Q: What does DFT-LDA give for InAlSe3 in C2/m, #12 (at p = 1.5 GPa)?
A: The theoretical smallest direct gap is 0.690 eV.

When SiC (3-layer polytype, F-43m) is measured, the highest zone-centre phonon is 795 cm⁻¹ (Raman).
Q: What does r2SCAN meta-GGA give for SiC in Pmm2, #25 (remark: without LO-TO splitting)?
A: The highest phonon wavenumber at q = 0 (without LO–TO splitting) is 887 cm⁻¹.

Q: What does DFT (PBEsol) give for NaScBi2O6 in R3, #146 (biaxial ε_∥ = -1.5%, (0001) plane)?
A: The E_strained − E_unstrained is 4.234 meV/atom and the average in-plane stress (σ_xx + σ_yy)/2 (tensile > 0) is -3.240 GPa.

As measured, LaFeO3 (Pnma) has a volume of 12.11 Å³/atom (diffraction).
Q: What does r2SCAN+rVV10 give for cubic LaFeO3 in Pm-3m?
A: The mean atomic volume is 11.6 Å³/atom.

Experiment gives NbSe2 (R3m) a volume of 21.62 Å³/atom (diffraction).
Q: What does optPBE-vdW give for 3R-NbSe2 in R3m, #160?
A: The mean atomic volume is 23.2 Å³/atom.

Task: estimate the PET-OMat-S (machine-learned potential) result for Al3P2As in Imm2, #44 (at p = 3 GPa).
Answer: mean atomic volume 20.9 Å³/atom

Q: What does DFT (PBEsol) give for BaCl4 in P-1, #2?
A: The m_h* (harmonic average over directions) is 2.119 m0, the G_VRH is 8.08 GPa, the Young's modulus E in the Hill approximation is 21.11 GPa, the isotropic Poisson ratio (VRH) is 0.306 and the longitudinal wave velocity of the polycrystalline aggregate is 2.938 km s⁻¹.

Q: What does HSE06 hybrid DFT give for AgCuAl2S4 in I-42m, #121?
A: The mean atomic volume is 19.9 Å³/atom.

Q: What does HSE06 hybrid DFT give for ordered In0.2Ga0.8As0.2Sb0.8 in R3m, #160?
A: The mean atomic volume is 28.9 Å³/atom.

Experiment gives Cu2ZnGeSe2S2 (alloy, I-4) a band gap of 1.69 eV (film, external quantum efficiency edge).
Q: What does r2SCAN+rVV10 give for Cu2ZnGeSe2S2 in C2?
A: The theoretical bandgap is 0.46 eV.

Q: What does r2SCAN meta-GGA give for La2CoNiO6 in R-3, #148?
A: The unit-cell parameter a is 5.477 Å, the c-axis lattice parameter is 13.10 Å, the density ρ is 7.194 g/cm^3 and the mean NN distance is 2.013 Å.

Q: What does r2SCAN meta-GGA give for TiVInC in P-6m2, #187?
A: The ΔE_f is -0.64 eV atom⁻¹.